Calculated properties

DFT-HSE06 gives Ru2Co2CuAl5 (P4/mmm) (remark: doubtful) a DOS within ~0.2 eV of E$_{F}$ of 0.188 states/eV per atom.
DFT-PBEsol gives a neutral N monovacancy (VN) in Bi$_{3}$Ca$_{9}$N$_{2}$ (P$\bar{3}$m1) (28-atom cell) a DOS within ~0.4 eV of E$_{F}$ of 0.505 states/eV per atom.
MS-PBEl predicts that a Li substitutional on Cu (LiCu) (9-fold site) in Cu$_{4}$Zr$_{3}$Ge$_{2}$ (P31m) (1 in 12) (remark: doubtful: the cell isn't fully relaxed) has an energy of substitution of 0.77 eV.
DFT-HSE06 gives a neutral Se monovacancy (VSe) (3-fold site) in Cr$_{2}$CaSe$_{4}$ (P2/m) (28-atom cell) a theoretical ε(lowest unoccupied) − ε(highest occupied) of 0.683 eV, a net spin magnetic moment per cell of 26 Bohr magnetons and a maximum local spin moment of 3.600 Bohr magnetons.
r2SCAN+SOC gives LiCdTi2Al2Ga2 (Fmm2) (remark: doubtful: it includes the strain energy of another functional's geometry) an excess enthalpy over a mechanical mixture of Pmm2 CdTiAlGa and Pmm2 LiTiAlGa of 2.721 meV/atom.
DFT (LDA) gives a Ni substitutional on Co (NiCo) in L21 AlCo$_{2}$Mn (6.25% Ni) a DOS within ~0.4 eV of E$_{F}$ of 0.666 states/eV per atom, a spin polarization ratio near the Fermi energy of 63.02 %, a net spin magnetic moment per cell of 33.04 Bohr magnetons and a maximum local spin moment of 2.599 Bohr magnetons.
HISS gives Al$_{3}$Gd$_{2}$LaF$_{18}$ (Immm) a total magnetic moment per atom of 0.58 μB per atom.
DFT-HSE06 gives the (001) surface of aragonite CaCO3 (Pnma) (4.0 Å film) a mean nearest-neighbour (NN) spacing of 1.482 Å, a film thickness t from the outermost nuclear positions of 3.686 Å and a shortest nearest-neighbor distance of 1.273 Å.
rVV10 predicts that Bi$_{2}$Sb$_{2}$Se$_{3}$Te$_{3}$ (P2/m) has an average volume per atom of 32.1 Å3/atom.
DFT-HSE06 gives Ag$_{2}$SrTe$_{2}$ (I4/mmm) a theoretical band gap E$_{g}$ of 1.31 eV.
DFT-PBEsol gives a (010)-oriented GaIn$_{4}$P$_{4}$Sb surface (Imm2) (4.2 Å film) a mean nearest-neighbour (NN) spacing of 2.464 Å, a film thickness t from the outermost nuclear positions of 5.263 Å and a shortest nearest-neighbor distance of 2.288 Å.
DFT-PBEsol predicts that GaAg$_{2}$Ca$_{4}$ (R$\bar{3}$m) has a theoretical band gap E$_{g}$ of 0.00 eV.
DFT-PBEsol gives CuBSSe (Cc) a theoretical smallest direct gap of 1.281 eV.
optB88-vdW gives Cu$_{2}$LiSi (Fm$\bar{3}$m) (remark: doubtful: it includes the strain energy of another functional's geometry) an E$_{f}$ of -0.17 eV/atom.
DFT-HSE06 predicts that a (110)-oriented Al$_{4}$Sc$_{5}$La surface (P4/mmm) (9.5 Å film) has a DOS within ~0.2 eV of E$_{F}$ of 0.582 states/eV per atom.
DFT-r2SCAN predicts that Mo$_{2}$Li$_{2}$RbCsO$_{8}$ (P3) has an excess enthalpy over a mechanical mixture of P63 RbLiMoO$_{4}$ and P63 CsLiMoO$_{4}$ of 1.633 meV/atom.
DFT-HSE06 gives Ge2Mg2SeS2Te (Cm) an average volume per atom of 21.9 Å3/atom.
DFT-HSE06 gives AlAu$_{2}$Ca$_{2}$ (C2/c) a DOS within ~0.2 eV of E$_{F}$ of 0.448 states/eV per atom.
DFT-HSE06 gives NbBC (P-6m2) an E$_{f}$ of -0.25 eV/atom.
Experiment gives Ti2N (P42/mnm) a formation enthalpy of -397.4 kJ/mol (handbook value quoted as experimental). MACE-MPA-0 (machine-learned potential) gives dititanium nitride (P$\bar{3}$1m) an E$_{f}$ of -1.35 eV/atom.
DFT (LDA) gives a (0001) film of Ta5Mo2 (about 13 Å thick ({111} on the underlying cubic axes), with W for the outermost Ta) a DOS within ~0.2 eV of E$_{F}$ of 0.928 states/eV per atom.
DFT-r2SCAN gives Ga$_{5}$PSb$_{4}$ (Imm2) an E$_{f}$ of -0.26 eV/atom.
DFT-r2SCAN gives a Zn substitutional on Al (ZnAl) in AlSr$_{2}$BaO$_{4}$F (I4/mcm) (1 in 4) a theoretical widest band gap in the vicinity of the Fermi level of 4.987 eV and a theoretical ε(lowest unoccupied) − ε(highest occupied) of 0.000 eV.
SCAN+rVV10 predicts that Sr₄Cu₄SOSe₂F₄ (I4mm, No. 107) has an average electron effective mass of 0.34 m_0.
r2SCAN+SOC predicts that the (10-10) surface of Pt2Ga2Al (P-3m1) (11.0 Å film) has an E$_{vac}$ − E$_{F}$ of 4.86 eV.
DFT-HSE06 predicts that an I substitutional on Se (ISe) (site 5 of 5) in Pt$_{3}$ZrSe$_{5}$Te$_{3}$ (P3m1) (1 in 15) (remark: doubtful: it includes the strain energy of another functional's geometry) has an energy of substitution of 0.63 eV.
DFT-r2SCAN gives a (110)-oriented BiCa$_{2}$As surface (P4/mmm) (5.0 Å film) a surface energy γ of 0.46 J m⁻².
PBEsol+DMFT gives a (110)-oriented AlPdCoSc surface (F$\bar{4}$3m) (6.5 Å film) a theoretical band gap E$_{g}$ of 0.00 eV.
HSE12 gives a (010)-oriented CdMgSSe surface (Pm) (10.4 Å film) an ionization potential (IP) of 6.86 eV.
DFT-HSE06 predicts that a (100)-oriented BiGaO$_{4}$ surface (Cmmm) (9.9 Å film) has a theoretical band gap E$_{g}$ of 0.16 eV.
DFT-PBEsol predicts that a neutral O monovacancy (VO) (site 2 of 4) in barium indate (Pmm2) (36-atom cell, from the pure elements) has an E$_{form}$ of 3.35 eV.
vdW-DF3-opt2 gives a W substitutional on Ta (WTa) in Al$_{3}$CoTa$_{2}$ (R$\bar{3}$m) (1 in 8) a DOS within ~0.4 eV of E$_{F}$ of 0.719 states/eV per atom.